Computed values

[GAM] Ca2RhAgGa in Imm2: calculated band gap = 0.00 eV
[HSEsol] hexagonal Mg2ZnS3 in P63/mcm: calculated band gap = 3.19 eV
[PBE0] hexagonal ScSH in P-6m2: calculated band gap = 2.40 eV
[DFT (LDA)] rhombohedral BaPdZnIn in R3m, at the lattice parameters of BaAuZnIn: calculated band gap = 0.00 eV
[mBJ] triclinic AlPS2Se2 in P1: calculated band gap = 2.45 eV
[DFT-PBEsol] orthorhombic MgVO3 in Cmcm, -2% uniaxial strain parallel to [001]: calculated band gap = 0.82 eV
[DFT (LDA)] cubic In4P3Te in Pm-3m: calculated band gap = 0.00 eV
[DFT-HSE06] tetragonal ZrRuZn2 in P4/mmm: calculated band gap = 0.00 eV
[DFT-PBEsol] tetragonal Mo5Ru in P4/mmm: calculated band gap = 0.00 eV
[HSEsol] triclinic ordered Na0.75Li0.25HSe in P1: calculated band gap = 3.63 eV
[HSE03] rhombohedral MoB3 in R-3m: calculated band gap = 0.00 eV
[DFT-HSE06] cubic LiTiRhGe in F-43m, at the lattice parameters of LiHfRhGe: calculated band gap = 1.73 eV
[PBEsol+D3(BJ)] GaS in Pnnm: calculated band gap = 1.69 eV [experiment: GaS (P63/mmc): band gap = 2.55 eV (derivative of transmittance and reflectance spectra)]
[N12-SX] rhombohedral ordered Mg0.4Cd0.6S0.8Se0.2 in R3m: calculated band gap = 2.28 eV
[HISS] cubic AlLa in Pm-3m, at the lattice parameters of MgLa: calculated band gap = 0.00 eV [experiment: unstrained AlLa (Cmcm): band gap = 0 eV (a metal, no gap)]
[DFT-PBEsol] In4PAs3 in Amm2: calculated band gap = 0.00 eV